{"formula": "CdKTlO2", "sg": "#107", "xc": "vdW-DF-cx", "remark": "doubtful: it includes the strain energy of another functional's geometry", "formation energy per atom [eV atom⁻¹]": -0.92}
{"formula": "HfCu3", "sg": "Pm-3m", "xc": "PET-OMat-S (machine-learned potential)", "formation energy per atom [eV atom⁻¹]": 0.10}
{"formula": "GaAg3Ca2", "sg": "#166", "xc": "PET-OMat-S (machine-learned potential)", "formation energy per atom [eV atom⁻¹]": -0.34}
{"formula": "Rh3Ti", "sg": "#221", "xc": "DFT-r2SCAN", "formation energy per atom [eV atom⁻¹]": -0.68}
{"formula": "Sr4CuAuBi2", "sg": "P4/nmm", "case": "2 + 2 superlattice", "xc": "PET-MAD-S 1.6+D3(BJ) (machine-learned potential)", "formation energy per atom [eV atom⁻¹]": -0.76}
{"formula": "AgCuCo4", "sg": "#129", "case": "SL with (m, n) = (2, 2)", "xc": "DFT-PBEsol", "formation energy per atom [eV atom⁻¹]": 0.21}
{"formula": "GaAlTi4O2", "sg": "#164", "case": "SL with (m, n) = (2, 2)", "xc": "DFT (LDA)", "remark": "doubtful: it includes the strain energy of another functional's geometry", "formation energy per atom [eV atom⁻¹]": -1.73}
{"formula": "AlB2-type YB2", "sg": "P6/mmm", "xc": "SCAN", "remark": "doubtful: it includes the strain energy of another functional's geometry", "formation energy per atom [eV atom⁻¹]": -0.62}
{"formula": "Ni6PtMn", "sg": "#123", "case": "SL with (m, n) = (2, 2)", "xc": "DFT (LDA)", "formation energy per atom [eV atom⁻¹]": -0.04}
{"formula": "Hf4MnFeIr2", "sg": "P4/mmm", "case": "1 + 1 superlattice", "xc": "DFT (LDA)", "formation energy per atom [eV atom⁻¹]": -0.63}
{"formula": "Au2SrBaP2", "sg": "#25", "case": "SL with (m, n) = (2, 2)", "xc": "DFT-HSE06", "remark": "doubtful: it includes the strain energy of another functional's geometry", "formation energy per atom [eV atom⁻¹]": -0.87}
{"formula": "NiCoLa2", "sg": "#164", "case": "SL with (m, n) = (3, 3)", "xc": "MACE-MPA-0 (machine-learned potential)", "formation energy per atom [eV atom⁻¹]": -0.19}
{"formula": "TiBrClI2", "sg": "#65", "case": "SL with (m, n) = (2, 2)", "xc": "MS-B86bl", "remark": "doubtful: it includes the strain energy of another functional's geometry", "formation energy per atom [eV atom⁻¹]": -0.95}
{"formula": "Nb2Cu", "sg": "I4/mcm", "xc": "SevenNet-l3i5 (machine-learned potential)", "formation energy per atom [eV atom⁻¹]": 0.07}
{"formula": "PbAt2", "case": "atomically thin sheet", "xc": "PET-MAD-S 1.6 (machine-learned potential)", "remark": "doubtful: it includes the strain energy of another functional's geometry", "formation energy per atom [eV atom⁻¹]": -0.72}
{"formula": "MoCrMg2N4", "sg": "#187", "case": "SL with (m, n) = (1, 1)", "xc": "RPA@r2SCAN", "formation energy per atom [eV atom⁻¹]": -0.85}
{"formula": "VGaO4", "sg": "#82", "xc": "DFT-HSE06", "formation energy per atom [eV atom⁻¹]": -2.27}
{"formula": "PdIr2CoSi2Ge2", "sg": "#6", "case": "SL with (m, n) = (1, 1)", "xc": "DFT-r2SCAN", "formation energy per atom [eV atom⁻¹]": -0.47}
{"formula": "W2HfN", "sg": "#129", "xc": "DFT-PBEsol", "formation energy per atom [eV atom⁻¹]": -0.88}
{"formula": "ReMnNd2Ge2", "sg": "#115", "case": "SL with (m, n) = (1, 1)", "xc": "DFT-r2SCAN", "remark": "doubtful: the cell isn't fully relaxed", "formation energy per atom [eV atom⁻¹]": -0.50}
{"formula": "C15 V2Zr", "xc": "DFT-HSE06", "formation energy per atom [eV atom⁻¹]": 0.12}
{"formula": "Zn2Cs2AsP", "sg": "#187", "case": "SL with (m, n) = (1, 1)", "xc": "PET-OMAD-S (machine-learned potential)", "formation energy per atom [eV atom⁻¹]": -0.41}
{"formula": "monoclinic MoZnO4", "xc": "DFT-r2SCAN", "formation energy per atom [eV atom⁻¹]": -2.02, "measured": "MoZnO4 (P-1): formation enthalpy -1139.7 kJ/mol"}
{"formula": "Zn3CuTi2", "sg": "#166", "xc": "OFR2", "remark": "doubtful: it includes the strain energy of another functional's geometry", "formation energy per atom [eV atom⁻¹]": -0.24}
{"formula": "AgPt2", "sg": "#164", "xc": "MACE-MPA-0 (machine-learned potential)", "formation energy per atom [eV atom⁻¹]": -0.01}
{"formula": "Co4LiGaGe2", "sg": "P4/nmm", "case": "2 + 2 superlattice", "xc": "optPBE-vdW", "formation energy per atom [eV atom⁻¹]": -0.18}
{"formula": "Sn2Cd2Ir", "sg": "#41", "case": "SL with (m, n) = (1, 1)", "xc": "WC", "remark": "doubtful: it includes the strain energy of another functional's geometry", "formation energy per atom [eV atom⁻¹]": -0.01}
{"formula": "Hf2CrZn", "sg": "P4/mmm", "xc": "DFT-PBEsol", "formation energy per atom [eV atom⁻¹]": -0.06}
{"formula": "CrZnN2", "sg": "#186", "xc": "RPA@r2SCAN", "formation energy per atom [eV atom⁻¹]": -0.17}
{"formula": "KAuCl4", "sg": "C2/c", "xc": "DFT-r2SCAN", "formation energy per atom [eV atom⁻¹]": -1.11, "measured": "KAuCl4 (P21/c): formation enthalpy -609 kJ/mol (isoperibol solution calorimetry)"}
{"formula": "Mn2WReTa4", "sg": "#25", "xc": "DFT-PBEsol", "formation energy per atom [eV atom⁻¹]": -0.23}
{"formula": "CsZnP", "sg": "P63/mmc", "xc": "DFT-PBEsol", "formation energy per atom [eV atom⁻¹]": -0.41}